DFT results

Task: estimate the SevenNet-l3i5 (machine-learned potential) result for ZrV2 (P6/mmm) (remark: doubtful: it relaxed to a cell whose proportions differ from the given one's by over 8%).
Answer: formation energy 0.33 eV per atom

Q: What does HISS give for Mn2FePtNi8 (Cm) (under biaxial strain of -1.6% in the (100) plane)?
A: The theoretical band gap is 0.00 eV.

Q: What does DFT (r2SCAN) give for Mo4Cr3WMn4Si4 (P-43m)?
A: The volume is 12.5 Å³ per atom.

Q: What does r²SCAN+rVV10 give for BaPbTa2Se6 (P4/mmm)?
A: The volume is 25.8 Å³ per atom.

Q: What does MS2 give for cuprite (cuprous oxide)?
A: The theoretical band gap is 0.63 eV.
In experiments on it, the band gap is 2.1 eV (direct).

Q: What does hybrid DFT (HSE06) give for Ir2NiCuAl2 (P4mm) (uniaxial strain ε = -3.6% along [110])?
A: The theoretical band gap is 0.00 eV.

Q: What does DFT (PBEsol) give for Fe2AlSe2 (I4/mmm)?
A: The density of states within about 0.2 eV of the Fermi level is 0.514 states/eV per atom, the spin polarisation near the Fermi level is 3.19 %, the largest spin moment on one atom is 2.598 μB, the magnetocrystalline anisotropy (positive for an easy axis) is 0.166 meV/atom, the magnetocrystalline anisotropy per volume (positive for an easy axis) is 1.559 MJ/m³ and the orbital moment of the most magnetic element is 0.072 μB.

Task: estimate the DFT (PBEsol) result for Gd4BiSbS4 (P4/mmm) (remark: without LO-TO splitting).
Answer: highest zone-center phonon 325 cm⁻¹

Task: estimate the HSE12 result for NiAgSn2 (P21/m).
Answer: density of states within about 0.2 eV of the Fermi level 0.276 states/eV per atom

Q: What does SevenNet-l3i5 (machine-learned potential) give for BaAl2Sn2O8 (P-3)?
A: The bulk modulus is 67 GPa.

Q: What does PET-OMAD-S (machine-learned potential) give for KAuCl4 (potassium tetrachloroaurate) (P21/c)?
A: The volume is 28.1 Å³ per atom.
Experiment gives it a volume of 27.61 Å³/atom (diffraction).

Task: estimate the hybrid DFT (HSE06) result for Si2H7NS (Cc).
Answer: theoretical smallest direct gap 4.007 eV

Q: What does r²SCAN+rVV10 give for Sn3Br4I2 (P-3m1) (under biaxial strain of +2% in the (0001) plane)?
A: The theoretical smallest direct gap is 2.096 eV.

Q: What does LDA+SOC give for B3 beryllium telluride (under biaxial strain of -0.8% in the (111) plane)?
A: The electron effective mass is 0.35 electron masses.

Q: What does WC give for HfRhP (Pnma)?
A: The density of states within about 0.4 eV of the Fermi level is 0.228 states/eV per atom.

Task: estimate the evGW@r²SCAN result for RbK2Ag3C6 (C2/m).
Answer: theoretical band gap 4.81 eV